Computed values

Crystal	Space group	Case	Functional	Remark	Result	measured
Mo3Co4Sn2	P-3m1	-	SCAN+rVV10	-	total magnetic moment per atom 0.75 Bohr magnetons per atom	-
AgAlGeO4	C2	-	hybrid DFT (HSE06)	-	energy measured from that of the I-4 ordering with an unlike-pair fraction of 100% 21.27 meV per atom	-
indium tin fluoride (In₂SnF₆)	C2/m	-	DFT (PBEsol)	-	Sn-site bond length averaged over the 6 nearest neighbours 1.989 Å	-
tungsten sulfide (WS₂)	P-6m2	-	rev-vdW-DF2	-	mean atomic volume 18.5 Å³/atom	WS2 (R3m): volume 17.74 Å³/atom (diffraction)
intermetallic MoZn₅	P-62m	-	hybrid DFT (HSE06)	without LO-TO splitting	maximum zone-center phonon frequency (no LO-TO splitting) 245 cm^-1	-
Mg4PdAg2	R-3m	-	DFT (PBEsol)	-	mean atomic volume 18.8 Å³/atom	-
LaGeTeO6	P312	-	SOGGA11	-	mean atomic volume 14.0 Å³/atom	-
molybdenum zirconium nitride (Mo₄ZrN₄)	I4/m	-	AM05	-	near-Fermi-level density of states (DOS, window half-width ≈ 0.2 eV) 0.459 states/eV per atom	-
indium aluminum antimonide (In₃Al₂Sb₅)	R3m	-	PET-OMat-S (machine-learned potential)	-	E_form -0.11 eV atom⁻¹	-
intermetallic V₆WRu	P4/mmm	-	SevenNet-0 (machine-learned potential)	-	arithmetic mean of the Voigt and Reuss shear moduli 29.02 GPa; Hill-averaged Young's modulus 83.52 GPa; single-crystal elastic constant C11 263.2 GPa; single-crystal elastic constant C12 238.2 GPa; single-crystal elastic constant C13 190.8 GPa; single-crystal elastic constant C33 293.2 GPa	-
Al₄NAs₂Sb	R3m	-	MACE-MPA-0 (machine-learned potential)	-	single-crystal elastic constant C11 35.04 GPa; single-crystal elastic constant C12 98.25 GPa; single-crystal elastic constant C13 64.42 GPa; single-crystal elastic constant C33 141.0 GPa; single-crystal elastic constant C44 24.94 GPa	-
TiNbSi4	F222	-	SCAN	-	near-Fermi-level density of states (DOS, window half-width ≈ 0.2 eV) 0.246 states/eV per atom	-
MgCu2-type ScNi₂	-	P = 5 GPa	PET-MAD-S 1.6 (machine-learned potential)	-	mean atomic volume 13.0 Å³/atom	ScNi2 (Fd-3m) at ambient pressure: volume 13.84 Å³/atom (diffraction)
Ga3AlSe3S	P3m1	-	r2SCAN+rVV10	-	onset of the high-absorption region (α ≥ 10/μm) 3.141 eV; reflectance R at λ = 589 nm 23.75 %; n(589 nm) 2.901; k at 589 nm 0.037; n(193 nm) 1.931; k at 193 nm 2.212	-
CeBiTe	P4/nmm	-	DFT-LDA	-	near-Fermi-level density of states (DOS, window half-width ≈ 0.2 eV) 3.819 states/eV per atom; near-EF spin polarization 86.19 %; highest spin magnetic moment among all atomic sites 0.714 μ_B	-
calcium copper selenide (CaCu₂Se₂)	P-3m1	-	hybrid DFT (HSE06)	-	theoretical bandgap energy 1.83 eV	-